DFT results

crystal  symmetry  system  theory  remark  result  measured
triclinic Cu₄B₄TeSSe₆  P1  -  DFT-PBEsol  -  average volume per atom 17 A^3/atom  -
gray arsenic  R3̄m  pressure: 0.5 GPa  rev-vdW-DF2  -  average volume per atom 22 A^3/atom  As (R-3m) at ambient pressure: volume 21.30 Å³/atom (4 K, diffraction)
trigonal InMnVCl₆  P312  -  mBEEF  -  average volume per atom 27 A^3/atom  -
cubic MnCo₇  Fm3̄m  -  SevenNet-l3i5 (machine-learned potential)  -  compression modulus 153 GPa  -
rhombohedral CdZn₅S₆  R3  uniaxial [112̄0] strain of +4.5%  DFT-PBEsol  -  me* 0.16 m0  -
cubic Nb₇Ru  Im3̄m  uniaxial [001] strain of +4.5%  vdW-DF2  -  density of states within about 0.2 eV of the Fermi energy 1.011 states/eV per atom  -
monoclinic Cu₄AuSn  C2  -  DFT (r2SCAN)  -  cell length a 8.060 Å; lattice constant b 4.741 Å; lattice constant c 5.250 Å; ρ_calc 11.10 g/cm³; mean nearest-neighbour distance 2.626 Å; ∠(a, c) of the conventional cell 121.8 °  -
monoclinic hafnium tetrachloride  P2/c  +2% biaxial strain parallel to (001), zero out-of-plane strain  DFT (LDA)  -  computed lowest direct bandgap 3.785 eV  -
CH4N2O  Pnma  -  r²SCAN+D3(BJ)  -  harmonic average of the effective mass of holes over crystal directions 2.872 m0  -
rhombohedral Hf₃TiS₈  R3̄m  -  r²SCAN+D3(BJ)  -  average volume per atom 22 A^3/atom  -
tetragonal YGaSiGe  P4/mmm  -  DFT-PBEsol  -  average volume per atom 18 A^3/atom  -
C26H26S2  P-1  -  rVV10  -  lowest optical-branch frequency at the BZ center (negative for an imaginary mode) 51.92 cm⁻¹  -
orthorhombic MnMo₅  Cmmm  -  DFT-PBEsol  not the ground state  compression modulus 224 GPa  -
orthorhombic TiNiCu₄Al₂  Pmmm  -  DFT (r2SCAN)  -  density of states within about 0.2 eV of the Fermi energy 0.556 states/eV per atom  -
KCuC2  P4/mmm  -  DFT-PBEsol  -  harmonic average of the effective mass of holes over crystal directions 1.030 m0; Hill-averaged shear modulus GH 17.69 GPa; Young's modulus (Voigt–Reuss–Hill average) 45.59 GPa; single-crystal elastic constant C11 30.49 GPa; single-crystal elastic constant C12 14.82 GPa  -
tetragonal TiPd₂In  P4/mmm  -  AM05  -  density of states within about 0.2 eV of the Fermi energy 0.611 states/eV per atom; Fermi velocity averaged over the Fermi surface 3.367 10⁵ m/s  -